Calculated properties

When Pt₃Zn₃As₂ (No. 25) is calculated with GGA-PBEsol, the formation energy per atom is -0.16 eV per atom.
We ran GGA-PBEsol on CrF₂ (No. 14) (uniaxially strained by +2.25% along [100]) and found that its atomic volume is 13.1 Å³ per atom. Experimentally, unstrained CrF2 (P21/c) has a volume of 12.96 Å³/atom (diffraction).
When Ba₂ZrTiO₆ (No. 225) is calculated with SCAN, the hole eff. mass (directional harmonic avg.) is 1.215 m_e.
When Ge₂Sn₂Se₃S (No. 139) (at 1 GPa) is calculated with r²SCAN, the lattice constant a is 5.769 Å, the unit-cell edge length c is 11.46 Å, the D_calc is 5.677 g/cc, the mean NN distance is 2.837 Å and the mean distance d_avg of the 6 nearest atoms from the Ge site is 2.878 Å.
When Ag₂AuIn (No. 225) is calculated with GGA-PBE, the D_calc is 11.49 g/cc, the mean NN distance is 2.915 Å, the lattice constant a is 6.731 Å and the mean distance d_avg of the 8 nearest atoms from the Ag site is 2.915 Å.
We ran rev-vdW-DF2 on VMnNiSi (No. 216) (at 16 GPa) and found that its magnetic moment is 0.28 μB per atom.
When Zn₂InAl₃O₈ (No. 166) is calculated with GGA-PBEsol, the atomic volume is 10.3 Å³ per atom.
When ordered Mg₀.₂₅Cd₀.₇₅Te (No. 8) (Cm ordering, 46% unlike pairs) is calculated with PET-OMat-S (machine-learned potential), the atomic volume is 35.9 Å³ per atom.
When Sb₂P₂Se₃Te₃ (No. 6) is calculated with PBE+D3(BJ), the D_calc is 5.777 g/cc, the mean NN distance is 2.593 Å, the lattice constant a is 11.64 Å, the unit cell dimension b is 3.911 Å, the unit-cell edge length c is 11.68 Å and the β (conventional cell) is 90.55 deg.
We ran GGA-PBEsol on VTaTe₄ (No. 10) and found that its magnetic moment is 0.21 μB per atom.
We ran PET-MAD-S 1.6 (machine-learned potential) on NaLiCl2 (P4/mmm) (-4.5% biaxial strain in the (001) plane) and found that its strain energy is 21.25 meV/atom and its direction-averaged in-plane stress σip (positive for tension) is -4.335 GPa.
We ran LDA on ordered W₀.₅Mo₀.₅Te₂ (No. 187) and found that its lowest zone-centre optic mode frequency (negative when imaginary) is 27.73 cm⁻¹.
When InAlO₃ (No. 146) ((0001) biaxial strain, ε = +1.5%) is calculated with GGA-PBEsol, the calculated smallest direct gap is 2.275 eV.
We ran PET-OMat-S (machine-learned potential) on ordered Mg₀.₂₅Zn₀.₇₅O (No. 156) and found that its atomic volume is 12.4 Å³ per atom.
We ran GGA-PBEsol on cubic Laves phase ZrMn₂ and found that its magnetic moment is 0.48 μB per atom.
When Bi₂TiWO₈ (No. 5) (uniaxially strained by +1.2% along [010]) is calculated with PET-OMat-S+D3(BJ) (machine-learned potential), the strain energy is 0.747 meV/atom and the applied uniaxial stress (σ > 0 for tension) is 1.502 GPa.
We ran GGA-PBE on Ga₂AlPAs₂ (No. 156) and found that its hole eff. mass (directional harmonic avg.) is 0.130 m_e, its shear modulus (VRH average) is 43.34 GPa, its VRH Young's modulus is 107.3 GPa, its stiffness matrix element C11 is 134.2 GPa and its stiffness matrix element C12 is 40.16 GPa.
We ran r²SCAN+rVV10 on Cs₂PtI₆ (No. 225) (+2.4% equibiaxial strain in (111), other strain components zero) and found that its conduction-band effective mass is 0.39 m_e.
When Ti₄Ge₃C (No. 215) is calculated with LDA (remark: without LO-TO splitting), the ω_max(Γ) is 626 cm⁻¹.
When α-BiFeO₃ (at 10 GPa) is calculated with PET-OMat-S (machine-learned potential), the atomic volume is 11.9 Å³ per atom. Experimentally, BiFeO3 (R3c) at ambient pressure has a volume of 12.48 Å³/atom (diffraction).
When simple cubic Bi is calculated with PET-MAD-S 1.6 (machine-learned potential), the atomic volume is 34.5 Å³ per atom. As measured, Bi (R-3m) has a volume of 34.99 Å³/atom (4 K, diffraction).
We ran GGA-PBE on Ba₄CaZr₅O₁₅ (No. 65) (uniaxially strained by +1% along [001]) and found that its strain energy is 1.163 meV/atom and its applied uniaxial stress (σ > 0 for tension) is 2.484 GPa.
When Mg₂CdZnS₄ (No. 8) is calculated with PET-MAD-S 1.6 (machine-learned potential), the formation energy per atom is -1.29 eV per atom.
We ran rev-vdW-DF2 on ZnSnO₂ (No. 99) and found that its conduction-band effective mass is 0.34 m_e.
We ran GGA-PBE on YSc₂GaN₄ (No. 99) and found that its conduction-band effective mass is 0.46 m_e.
We ran HSE06 on fluorite CdF₂ (No. 225) and found that its calculated Eg is 4.75 eV. In the lab, CdF2 (Fm-3m) shows a band gap of 8.0 eV (approximate).
We ran GGA-PBEsol on δ′-NbN and found that its lowest zone-centre optic mode frequency (negative when imaginary) is 175.9 cm⁻¹.
When Li4Ti3Cr5O16 (Cm) is calculated with r²SCAN, the magnetic moment is 0.50 μB per atom.
When Ba₂InNbO₆ (No. 123) ((001) biaxial strain, ε = +3%) is calculated with GGA-PBEsol (remark: doubtful: the gap is so narrow that the bands may be inverted), the conduction-band effective mass is 0.47 m_e.
When LiIr (P-6m2) is calculated with GGA-PBE, the atomic volume is 13.5 Å³ per atom. Measurements on it find a volume of 13.36 Å³/atom (diffraction).
We ran GGA-PBEsol on ordered Ta₀.₅Nb₀.₅Ru (No. 123) ((001) biaxial strain, ε = +0.8%) (remark: doubtful) and found that its strain energy is 1.715 meV/atom.
We ran LDA on NiCr₂O₄ (No. 227) (uniaxially strained by -2.25% along [001]) and found that its magnetic moment is 0.57 μB per atom. Experiment gives unstrained NiCr2O4 (spinel, Fd-3m) a saturation moment per atom of 0.0471 μB (4 K).